Calculated properties

triclinic BaAcScZrO₆ [P1] by r2SCAN -> electronic contribution to the dielectric constant 4.50, lowest optical phonon frequency at Γ 80 cm^-1, highest Γ-point phonon frequency including LO–TO splitting 740 cm^-1, average frequency of the IR-active modes 144 cm^-1
15R-zinc sulfide [R3m] by r²SCANh -> V/N 19.6 Å^3/atom; vs measured: volume = 19.85 Å³/atom (15-layer polytype, diffraction)